InGa6P7 (Imm2); LDA; V/N: 20.4 Å³ per atom
CdZnO2 (I41/amd); GGA-PBEsol; V/N: 11.5 Å³ per atom
Ge3Si2C (P3m1); GFN1-xTB (tight binding); V/N: 19.9 Å³ per atom
IrRu3 (P63/mmc); r2SCAN+SOC; V/N: 13.7 Å³ per atom
Sn2Si3Ge3 (Pm), -1% uniaxial strain along [001]; r²SCAN; V/N: 24.3 Å³ per atom
BaCa3Si8 (R32); r²SCAN; V/N: 22.5 Å³ per atom
cubic strontium ferrate(IV); vdW-DF; V/N: 11.8 Å³ per atom
Na4H2ClBr (P2/m), at 6 GPa; LAK; V/N: 16.2 Å³ per atom
Cs2AuAs (Cmcm), +1.5% biaxial strain in the (001) plane; r²SCAN; V/N: 37.5 Å³ per atom
Pb3CdSe4 (C2/m); PET-OMAD-S (machine-learned potential); V/N: 26.8 Å³ per atom
CuAlW2O8 (C2/c); HSEsol; V/N: 10.3 Å³ per atom
MnCo2Ga3 (P4/mmm), -1.2% biaxial strain in the (110) plane; GGA-PBEsol; V/N: 11.7 Å³ per atom
LiMg2Hf3Ir6 (Immm); PET-OMat-S (machine-learned potential); V/N: 16.0 Å³ per atom
MgScZnNi (F-43m); HSE06; V/N: 16.3 Å³ per atom
Hf2ZrTi3N6 (C2/m); r²SCAN; V/N: 10.7 Å³ per atom
CsBr (P63/mmc); mBEEF; V/N: 50.2 Å³ per atom
Cs2NaInBr3Cl3 (Fmm2); r²SCAN; V/N: 32.2 Å³ per atom
molybdenum diarsenide (P-6m2); PET-OMAD-S (machine-learned potential); V/N: 18.5 Å³ per atom; vs experimental value: MoAs2 (C2): volume = 16.77 Å³/atom (diffraction)
AuInSn (P4/nmm); MS0; V/N: 22.4 Å³ per atom
WRe2S5Te (P3m1); r2SCAN+rVV10; V/N: 19.0 Å³ per atom
Hf2TaNbC4 (Pmm2); LDA; V/N: 11.4 Å³ per atom
LiZnP (F-43m); AM05; V/N: 15.4 Å³ per atom; vs experimental value: volume = 16.08 Å³/atom (diffraction)
wurtzite GaP (P63mc); LDA; V/N: 20.1 Å³ per atom; vs experimental value: GaP (F-43m): volume = 20.24 Å³/atom (diffraction)
SnSiO4 (I41/a); rigid-ion Morse (force field); V/N: 10.1 Å³ per atom
KCuC2 (P42/mmc); optB88-vdW; V/N: 22.7 Å³ per atom; vs experimental value: volume = 22.92 Å³/atom (diffraction)
CsLuSe2 (P-3m1); GGA-PBEsol; V/N: 30.4 Å³ per atom
Ti3GeO8 (C222); PET-MAD-S 1.6 (machine-learned potential); V/N: 11.1 Å³ per atom
Ba2SrZn2 (P-3m1); MACE-MPA-0 (machine-learned potential); V/N: 39.0 Å³ per atom
ScHfZnGa (P4mm); r²SCAN; V/N: 18.1 Å³ per atom
AgGaSnS4 (I-4); GGA-PBEsol; V/N: 23.3 Å³ per atom
BeZnPb2SbPAs2 (P1); PET-MAD-S 1.6 (machine-learned potential); V/N: 25.7 Å³ per atom
PtGaGe (F-43m); GGA-PBEsol; V/N: 17.6 Å³ per atom